MnCoNi2Si2 (#164)
functional: r2SCAN meta-GGA
K0: 184 GPa

Ti4Fe4Rh3Sn4 (#215)
functional: r2SCAN meta-GGA
K0: 148 GPa

MgPo (P63mc)
functional: r2SCAN meta-GGA
K0: 32 GPa

CsSb (P212121)
functional: r2SCAN+rVV10
K0: 14 GPa

Y2Mn3Ru3Al2B2 (#8)
functional: r2SCAN meta-GGA
K0: 117 GPa

MnNi6Be3Si2 (P4/mmm)
functional: r2SCAN meta-GGA
K0: 189 GPa

CoPd5Ge3 (#38)
functional: r2SCAN meta-GGA
K0: 155 GPa

Cs4AgCu4ZnHf2F24 (#12)
functional: r2SCAN+U
K0: 36 GPa

Na2BaSiO4 (I-42m)
functional: r2SCAN meta-GGA
K0: 79 GPa

K2Pb2O3 (I213)
functional: r2SCAN+rVV10
K0: 28 GPa

Cs2In3 (#139)
functional: r2SCAN+rVV10
K0: 20 GPa

RuO3 (R-3c)
functional: r2SCAN meta-GGA
K0: 88 GPa

Cs4AgCu(HF2)F7 (Pmmm)
functional: r2SCAN+U+rVV10
K0: 26 GPa

Zr3Co2Ni2Sn3 (#119)
functional: DFT (PBEsol)
K0: 146 GPa

Cs2SrFe12O20 (#202)
functional: r2SCAN+U
K0: 78 GPa

CuNiF8 (#15)
functional: r2SCAN meta-GGA
K0: 48 GPa

Gd2Mo3O12 (#15)
functional: r2SCAN meta-GGA
K0: 76 GPa

ZnHf2O5 (#9)
functional: r2SCAN meta-GGA
K0: 153 GPa

VO2(M1) (#14), NM calculation
functional: r2SCAN meta-GGA
K0: 213 GPa
measured: VO2 (monoclinic M1, P21/c): bulk modulus 194 GPa (single crystal, 300 K, single-crystal XRD equation of state)

LiGeTe2 (P-1)
functional: r2SCAN+rVV10
K0: 22 GPa

CuFe2O2F4 (#136)
functional: r2SCAN+U+rVV10
K0: 157 GPa

HfW4O12 (#139)
functional: r2SCAN+U
K0: 174 GPa

Na2MnO4 (#63)
functional: r2SCAN+U
K0: 43 GPa

Li3N (P6/mmm)
functional: r2SCAN meta-GGA
K0: 56 GPa

MnInO(AsO4) (#15)
functional: r2SCAN meta-GGA
K0: 136 GPa

NiPd2Ag (#123)
functional: r2SCAN meta-GGA
K0: 152 GPa

MgIn2As2 (#166)
functional: r2SCAN+rVV10
K0: 57 GPa

TiNiGe (#160)
functional: r2SCAN meta-GGA
K0: 158 GPa

SrLaTi2O5F (Pmc21)
functional: r2SCAN meta-GGA
K0: 140 GPa

YCoGe2 (#63)
functional: r2SCAN meta-GGA
K0: 115 GPa

VRe2Mn (#225)
functional: r2SCAN meta-GGA
K0: 261 GPa

Li4MgTiGa2 (#115)
functional: DFT (PBEsol)
K0: 46 GPa